DFT results

At the r2SCAN+rVV10 level, ThLaCaB$_{3}$N$_{6}$ [P$\bar{1}$, No. 2] shows a cell volume per atom of 12.1 Å^3/atom. According to r2SCAN+rVV10, Ag2GeMo2S3 [Pm] has a cell volume per atom of 18.0 Å^3/atom. At the DFT-r2SCAN level, the niobium oxide Nb$_{4}$O$_{5}$ [Cmmm, No. 65] shows a cell volume per atom of 12.3 Å^3/atom. As measured, Nb4O5 (P42/nmc) has a volume of 11.83 Å³/atom (diffraction). According to r2SCAN+rVV10, rock salt AlSb [Fm$\bar{3}$m, No. 225] (no spin) has a cell volume per atom of 23.3 Å^3/atom. When AlSb (F-43m) is measured, the volume is 28.86 Å³/atom (diffraction). At the r2SCAN+rVV10 level, the scandium iridium sulfide ScIrS$_{3}$ [Pnma, No. 62] shows a cell volume per atom of 17.1 Å^3/atom. According to r2SCAN+rVV10, MnTeCl$_{6}$ [Pnn2, No. 34] has a cell volume per atom of 24.9 Å^3/atom. According to DFT-r2SCAN, the lanthanum scandium nitride La$_{2}$ScN$_{3}$ [C2/m, No. 12] has a cell volume per atom of 16.3 Å^3/atom. At the r2SCAN+U+rVV10 level, the titanium niobium oxide TiNb$_{2}$O$_{6}$ [P4$_{2}$/mnm, No. 136] shows a cell volume per atom of 11.5 Å^3/atom. At the DFT-HSE06 level, the lanthanum cobalt aluminum oxide LaCo$_{2}$AlO$_{5}$ [P$\bar{1}$, No. 2] shows a cell volume per atom of 10.5 Å^3/atom. At the r2SCAN+rVV10 level, IrO(AsO4) [C2/c] shows a cell volume per atom of 12.5 Å^3/atom. At the DFT-HSE06 level, GdRuO4 [Pca21] shows a cell volume per atom of 13.2 Å^3/atom. According to r2SCAN+rVV10, ordered Ga$_{0.5}$Al$_{1.5}$Te$_{3}$ [C2/m, No. 12] (no spin) has a cell volume per atom of 30.8 Å^3/atom. According to DFT-r2SCAN, ZnGeC [P$\bar{3}$m1, No. 164] has a cell volume per atom of 14.9 Å^3/atom. According to DFT-HSE06, La5P3Te [Cmcm] has a cell volume per atom of 30.2 Å^3/atom. At the r2SCAN+rVV10 level, the calcium aluminum carbide CaAlC$_{2}$ [P2$_{1}$/m, No. 11] shows a cell volume per atom of 13.3 Å^3/atom. At the r2SCAN+U+rVV10 level, VAsO$_{4}$F [C2/c, No. 15] shows a cell volume per atom of 12.1 Å^3/atom. According to r2SCAN+rVV10, Fe2PdS4 [P-4m2] has a cell volume per atom of 17.2 Å^3/atom. According to DFT-r2SCAN, the ruthenium iridium oxide RuIr$_{2}$O$_{6}$ [P4$_{2}$/mnm, No. 136] has a cell volume per atom of 10.6 Å^3/atom. According to DFT-r2SCAN, the barium titanium tantalum oxide Ba$_{4}$TiTa$_{3}$O$_{12}$ [P4/mmm, No. 123] has a cell volume per atom of 13.6 Å^3/atom. At the DFT-r2SCAN level, the Hf-Mo-Mn compound HfMo$_{2}$Mn [Fm$\bar{3}$m, No. 225] shows a cell volume per atom of 16.1 Å^3/atom. At the DFT-r2SCAN level, the titanium ruthenium gallium germanide Ti$_{3}$RuGa$_{2}$Ge$_{3}$ [P$\bar{4}$2$_{1}$m, No. 113] shows a cell volume per atom of 16.9 Å^3/atom. At the DFT-r2SCAN level, the Mn-Pd compound Mn$_{24}$Pd$_{5}$ [C2, No. 5] shows a cell volume per atom of 14.4 Å^3/atom. At the DFT-r2SCAN level, the palladium hafnium oxide PdHf$_{2}$O$_{6}$ [P321, No. 150] shows a cell volume per atom of 11.8 Å^3/atom. According to DFT-r2SCAN, the scandium silicide Sc$_{4}$Si [Pbcm, No. 57] has a cell volume per atom of 22.8 Å^3/atom. At the DFT-r2SCAN level, Zn$_{2}$KPo$_{2}$ [P2/c, No. 13] shows a cell volume per atom of 32.3 Å^3/atom. At the DFT-r2SCAN level, the Ca-Y-Pt compound CaYPt$_{2}$ [Cmcm, No. 63] shows a cell volume per atom of 22.6 Å^3/atom. According to DFT-r2SCAN, NaAg2Cu2Fe5Se10 [P2] has a cell volume per atom of 25.3 Å^3/atom. According to r2SCAN+rVV10, RuTiTeO$_{7}$ [P2$_{1}$2$_{1}$2, No. 18] has a cell volume per atom of 10.8 Å^3/atom. According to r2SCAN+rVV10, LaAsS [Pnma, No. 62] has a cell volume per atom of 23.7 Å^3/atom. At the r2SCAN+rVV10 level, the zinc chromium zirconium selenide ZnCr$_{2}$ZrSe$_{6}$ [Cm, No. 8] shows a cell volume per atom of 22.2 Å^3/atom. At the r2SCAN+rVV10 level, the titanium aluminum phosphide Ti$_{3}$AlP$_{4}$ [P3m1, No. 156] shows a cell volume per atom of 16.5 Å^3/atom. At the DFT-r2SCAN level, Zr2Be2Te [P-6m2] shows a cell volume per atom of 17.9 Å^3/atom.